Simulation summary

## Nb₅Te₄ in I4/m
DFT-r2SCAN results
E_form: -0.44 eV atom⁻¹

## AlNb₂ in P3̄m1
r²SCANh results
computed band gap: 0.00 eV
experiment: AlNb2 (P42/mnm): band gap = 0 eV (a metal, no gap)

## CaSrO₂ in R3̄m
DFT-HSE06 results
computed direct band gap: 5.20 eV
density ρ: 4.30 g/cm^3
decomposition energy ΔEd (compound minus competing phases): 27 meV per atom

## TaNS in R3̄m
r²SCAN, of the electrons alone, at long wavelengths results
refr. index: 3.116
n_max − n_min: 1.234